Computed values

According to HSE06, iron(III) selenate (#14) has a computed minimum direct band gap of 3.91 eV.

At the r2SCAN level, Au₂Ga₂SeS₃ (#5) shows a bulk modulus of 31.7 GPa.

At the r2SCAN level, Nb₂RhAu (#123) shows an avg. Bader vol. (Nb) of 14.1 Å3, an avg. Bader vol. (Rh) of 17.4 Å3 and an avg. Bader vol. (Au) of 20.2 Å3.

At the r2SCAN level, CaCu₁₀In (#47) shows an avg. Bader vol. (Ca) of 13.0 Å3, an avg. Bader vol. (Cu) of 13.9 Å3 and an avg. Bader vol. (In) of 19.1 Å3.

At the r²SCAN+U level, W₄MoO₁₂ (#1) shows a spacing between the uppermost valence band and the next one of like spin of 0.04 eV.

According to HSE06, RbTl₂TaSe₄ (#121) has a computed energy band gap of 2.90 eV.

At the r2SCAN level, Ir₇Al (#225) shows an imaginary part of the interband dielectric function at 0.5 eV of 111, an imaginary part of the interband dielectric function at 0.75 eV of 80, an imaginary part of the interband dielectric function at 1 eV of 46, an imaginary part of the interband dielectric function at 1.25 eV of 44, an imaginary part of the interband dielectric function at 1.5 eV of 36 and an imaginary part of the interband dielectric function at 2 eV of 31.

At the r²SCAN shifted to the HSE06 gap level, gallium phosphate (#82) shows a refractive index for 589 nm light polarised normal to the c axis of 1.54 and a nc(589 nm) of 1.53. Measurements on GaPO4 (P3121) find a refractive index of 1.599 (single crystal, in the basal plane) and a refractive index of 1.611 (single crystal, along c).